Computed values

With r2SCAN+U, we obtain for CrF2 (space group P-1, #2) a total magnetic moment per atom of 0.0 Bohr magnetons per atom.

With GGA-PBE, we obtain for GaReSc (space group P4/nmm, #129) a volumetric mass density of 9.47 g/cc, a cohesive energy E_c of 5.13 eV per atom and a total DOS at the Fermi energy of 0.93 per eV per atom.

Calculations on Cl7CsGa2 (space group C2, #5) with GGA-PBE yield an enthalpy of formation of -1.4 eV per atom.

Calculations on CeSiO4 (space group I41/amd) with r2SCAN+U yield a bulk modulus K of 169 GPa. In the lab, it shows a bulk modulus of 171 GPa (zircon, powder, 300 K, high-pressure synchrotron XRD).